DFT results

compound; symmetry; case; theory; remark; result; observed
rutile MgF2; P42/mnm; started as Pnnm; DFT (PBEsol); -; E − E_rutile 0.00 meV/atom; -
Ru3CdSiGe; #139; with the lattice vectors of Ru3ZnSiGe; DFT-LDA; -; density of states N(E) averaged over approximately EF ± 0.4 eV 0.551 states/eV per atom; -
Cs2Pb2I3Cl2Br; #38; -; r2SCAN meta-GGA; -; me* 0.21 m0; -
PbBiO2F; #11; -; PBEsol+D3; -; me* 0.56 m0; -
ZrCuAl5; #123; -; HISS; -; average volume per atom 17 A^3/atom; -
Ti4Fe; #87; (001) plane strained biaxially by +1.6%; EAM (force field); without LO-TO splitting; ω_max(Γ) 293 cm⁻¹; -
W3Ge5As; #5; with the lattice vectors of Ta3Ge5As; DFT (PBEsol); -; lowest zone-center optical phonon frequency (negative if imaginary) 78.43 cm⁻¹; -
CaP2; #11; -; DFT-LDA; -; average volume per atom 19 A^3/atom; -
ZrPtGe2; #129; -; DFT (PBEsol); -; "density of states N(E) averaged over approximately EF ± 0.2 eV 0.490 states/eV per atom; arithmetic mean of the Voigt and Reuss shear moduli 78.91 GPa; Young's modulus E in the Hill approximation 200.1 GPa; elastic constant C11 228.0 GPa; elastic constant C12 128.2 GPa; elastic constant C13 94.34 GPa"; -
Ti3Co2Ga; #123; -; DFT (PBEsol); -; calculated band gap 0.0 eV; -
Ba2CaS3; #164; -; MACE-MPA-0+D3(BJ) (machine-learned potential); -; average volume per atom 29 A^3/atom; -
CaZnGa3; #119; -; WC; -; density of states N(E) averaged over approximately EF ± 0.2 eV 0.196 states/eV per atom; -
Na2Ag2SeTe; #187; -; PET-OMAD-S (machine-learned potential); -; bulk modulus B0 34 GPa; -
Au5AgGa; P4/mmm; -; TM; doubtful; density of states N(E) averaged over approximately EF ± 0.2 eV 0.347 states/eV per atom; -
TaPt2; I4/mmm; -; DFT (PBEsol); -; average volume per atom 16 A^3/atom; TaPt2 (Cmcm): volume 15.90 Å³/atom (diffraction)
PrScSi; I4/mmm; -; PBEsol+SOC; -; magnetic moment per atom 0.9 μ_B/atom; -
FeCo2AlC; #123; (100) plane strained biaxially by +1%; MACE-MPA-0 (machine-learned potential); -; average volume per atom 11 A^3/atom; -
NiAu4In; #123; -; DFT-LDA; -; calculated band gap 0.0 eV; -
B1 magnesium telluride; -; -; PET-OMat-S (machine-learned potential); -; average volume per atom 27 A^3/atom; MgTe (P63mc): volume 32.42 Å³/atom (diffraction)
TiTa2Si2; #127; -; HSE06 hybrid DFT; -; density of states N(E) averaged over approximately EF ± 0.2 eV 0.194 states/eV per atom; -
MoPt2-type VPt2; -; (001) plane strained biaxially by +2%; HSE06 hybrid DFT; -; lowest zone-center optical phonon frequency (negative if imaginary) 103.9 cm⁻¹; -
IrPTe; P213; -; PET-MAD-S 1.6 (machine-learned potential); -; E_form -0.6 eV per atom; -
Ba5SrS2Se4; C2/m; -; r2SCAN meta-GGA; -; "ρ 4.617 g/cm3; average nearest-neighbor distance 3.200 angstrom; unit-cell parameter a 7.990 angstrom; unit cell dimension b 13.82 angstrom; c lattice constant 7.987 angstrom; conventional unit-cell parameter β 109.7 °"; -
SrNiSnN; #129; -; SevenNet-0 (machine-learned potential); -; bulk modulus B0 81 GPa; -